DFT results

1. orthorhombic sodium nickel oxide Na2NiO2 (Immm, no. 71): PBEsol V/N 12.2 Å3/atom; vs measured: Na2NiO2 (Cmc21): volume = 11.84 Å³/atom (diffraction)